Formula  Space group  System  Theory  Remark  Result  experiment
triclinic C14H16Cl2N2O6  P-1, #2  under 8 GPa  HSE06+D3(BJ)  -  calculated smallest direct gap 2.312 eV  -
monoclinic AgAuSiSSe2  P21, #4  -  PET-MAD-S 1.6+D3(BJ) (machine-learned potential)  doubtful: it relaxed to a cell whose proportions differ from the given one's by over 8%; without LO-TO splitting  highest optical phonon frequency at Γ 513 1/cm  -
orthorhombic Mg2Al intermetallic  Pnma, #62  -  revTPSS  -  volume per atom 20.4 Å^3/atom  -
rhombohedral Mg3Hg4Se2Te5  R3m, #160  -  r²SCAN-L  -  calculated smallest direct gap 0.158 eV  -
tetragonal Co4CuSn5 intermetallic  P4/mmm, #123  -  MS-PBEl  -  calculated Eg 0.00 eV  -
trigonal In2Al6Sb5As3  P3m1, #156  -  M06-SX  -  calculated Eg 0.47 eV  -
hexagonal CeAuGe (cerium gold germanide)  P63mc, #186  ε_biax = -2.4% in the (11-20) plane  mBEEF  -  net spin moment 0.34 μB per atom  -
tetragonal CsTlRuBr6 (cesium thallium ruthenium bromide)  P4/nmm, #129  -  PBEsol+DMFT  -  calculated Eg 0.38 eV  -
MgNa2SnS4  I-4  -  PET-OMat-S (machine-learned potential)  doubtful: it relaxed to a cell whose proportions differ from the given one's by over 8%; without LO-TO splitting  highest optical phonon frequency at Γ 339 1/cm  -
CoCu2Sb8  P-1  -  PBEsol  -  density 7.467 g/cm³; average nearest-neighbor distance 2.553 Å; unit-cell parameter a 5.356 Å; b 6.780 Å; length of lattice vector c 7.370 Å; average nearest-neighbor distance at the 7-coordinate Cu site 2.819 Å  -
4H-carborundum  P63mc, #186  -  LDA  -  calculated Eg 2.18 eV  band gap 3.26 eV (4H, indirect)
C16H10ZnN4O2  P-1  -  GAM  doubtful  orientationally averaged effective hole mass (harmonic average) 3.114 mₑ  -
triclinic C22H18Cl2N2Pd  P-1, #2  under 4 GPa  rVV10  -  volume per atom 8.6 Å^3/atom  C22H18Cl2N2Pd (P-1) at ambient pressure: volume 10.53 Å³/atom (200 K, diffraction)
orthorhombic Fr3KBr4 (francium potassium bromide)  Cmmm, #65  -3% axial strain in the [010] direction  HSE06  -  unit-cell parameter a 10.40 Å; b 14.17 Å; length of lattice vector c 5.182 Å; density 4.468 g/cm³; average nearest-neighbor distance 3.502 Å; minimum first-shell coordination distance d_min of K 3.375 Å  -
tetragonal KRb3Li4Te4 (potassium rubidium lithium telluride)  I4mm, #107  (001) biaxial strain, ε∥ = -1.5%, ε⊥ = 0  r²SCAN  -  electron effective mass 0.26 mₑ  -
tetragonal VNi6Si (vanadium nickel silicide)  P4/mmm, #123  +1.6% strain along the [100] axis, no transverse cell relaxation  r²SCAN  -  near-Fermi-level density of states (DOS, window half-width ≈ 0.2 eV) 0.727 states/eV per atom; total energy per atom referenced to zero strain 2.712 meV atom⁻¹; uniaxial stress (tension positive) 5.141 GPa  -